Simulation summary

When AcZn2VN4 (I-42m) is calculated with r²SCAN+SOC, the spin-splitting energy ΔE (VB) is 0.00 meV and the conduction-electron spin splitting is 0.00 meV. We ran r2SCAN on Sc₅PtAl₄ (P4/mmm, No. 123) and found that its volume per atom is 18.9 Å³/atom. When Ga₇Al₂ (P3̄1m, No. 162) is calculated with r2SCAN, the D(E_F) is 0.36 per eV per atom. We ran r2SCAN on Ca2InTaO6 (C2/m) and found that its number of electrons in occupied 2p states per O atom is 5.1 and its barycentre of the filled part of the O 2p band referenced to the valence band edge E_v is -1.76 eV. We ran r2SCAN on Na(ClO₂)F₂ (Cmcm, No. 63) and found that its distance to the convex hull is 39 meV atom⁻¹, its cohesive energy (E_coh) is 2.77 eV/atom and its crystallographic density D_x is 2.36 g/cm^3. When AgSnSbS4 (Imma) is calculated with HSE06, the calculated bandgap energy is 0.43 eV. We ran r2SCAN on Hf6PtBi (Pm-3) and found that its absorption cross section per unit volume of a small sphere in water from 400 to 700 nm is 16 μm²/μm³ and its absorption cross section per unit volume of a small sphere in water from 700 to 1350 nm is 3.5 μm²/μm³. When Ca₂MgMnSe₄ (P2/m, No. 10) is calculated with r²SCAN shifted to the HSE06 gap, the threshold energy for direct absorption of 1 per micrometer is 3.48 eV, the calculated E_onset − E_g is 0.62 eV, the threshold energy for direct absorption of 10 per micrometer is 4.27 eV, the linear absorption coefficient (direct transitions, 589 nm) is 0.00 per μm and the photovoltaic efficiency limit of a 0.5 μm film from direct optical transitions is 2.0 %. We ran r2SCAN on Y₂Rh (Pnma, No. 62) and found that its average QTAIM atomic volume of Y is 18.2 Å³ and its average QTAIM atomic volume of Rh is 37.1 Å³. When Cr₃Rh₄Si (I4/mmm, No. 139) is calculated with r2SCAN, the average Cr Bader charge is 0.89 e, the average Rh Bader charge is -0.79 e and the average Si Bader charge is 0.50 e. We ran r2SCAN on sodium hexafluoroplatinate(IV) (P321, No. 150) and found that its volume per atom is 14.2 Å³/atom. When VCr₂Mn (I4/mmm, No. 139) is calculated with r2SCAN, the Cr–Cr nearest-neighbor distance is 2.56 Å and the minimum vanadium–manganese bond distance d_min is 2.57 Å. We ran r2SCAN on Ta₃FeAl₂C (Fd3̄m, No. 227) and found that its number of electrons in occupied 2p states per C atom is 3.3 and its occupied C 2p band centre relative to E_F is -4.71 eV. When Rh₂VSi (Cmcm, No. 63) is calculated with r2SCAN, the volume per atom is 13.4 Å³/atom. When Na₂BaPbBr₆ (R3, No. 146) is calculated with r²SCAN+rVV10 shifted to the HSE06 gap, the threshold energy for direct absorption of 1 per micrometer is 4.81 eV, the calculated E_onset − E_g is 0.12 eV, the threshold energy for direct absorption of 10 per micrometer is 4.97 eV, the linear absorption coefficient (direct transitions, 589 nm) is 0.00 per μm and the photovoltaic efficiency limit of a 0.5 μm film from direct optical transitions is 0.0 %. We ran r²SCAN shifted to the HSE06 gap on RbNaCa2Nb4O13 (P4/mmm) and found that its threshold energy for direct absorption of 1 per micrometer is 4.06 eV, its calculated E_onset − E_g is 1.05 eV, its threshold energy for direct absorption of 10 per micrometer is 4.67 eV, its linear absorption coefficient (direct transitions, 589 nm) is 0.00 per μm and its photovoltaic efficiency limit of a 0.5 μm film from direct optical transitions is 0.0 %. When Cs₃Ru₂Cl₉ (P6₃/mmc, No. 194) is calculated with r²SCAN+rVV10, the volume per atom is 27.6 Å³/atom. Measurements on it find a volume of 28.31 Å³/atom (diffraction). When C₂H₆GaI₃Se (P2₁/c, No. 14) is calculated with r²SCAN+rVV10, the number of electrons in occupied 4p states per Se atom is 3.8, the number of electrons in occupied 5p states per I atom is 5.3 and the barycentre of the filled part of the I 5p band referenced to the valence band edge E_v is -1.09 eV. We ran r²SCAN+rVV10 on Fr₂TlYCl₆ (Fm3̄m, No. 225) and found that its effective mass of electrons is 1.00 m0. When CsMgGaBr₄ (P2₁/m, No. 11) is calculated with HSE06, the calculated bandgap energy is 3.91 eV. When Zr₆Mn₇ (C2/m, No. 12) is calculated with r2SCAN, the E_f is -0.10 eV/atom. We ran r2SCAN on BaCa3 (Fm-3m) and found that its average Ba Bader charge is 0.57 e and its average Ca Bader charge is -0.19 e. When Cs2CuCl7 (I4/mmm) is calculated with r²SCAN+SOC, the spin-splitting energy ΔE (VB) is 0.00 meV, the valence-band linear Rashba/Dresselhaus spin-splitting coefficient is 0.00 eV Å, the conduction-electron spin splitting is 0.00 meV and the SOC-induced spin-splitting parameter α (conduction band) is 0.00 eV Å. We ran r²SCAN+rVV10 on C₁₃H₁₅CuN₃O₆S (P1̄, No. 2) and found that its total magnetic moment per atom is 0.03 μB per atom.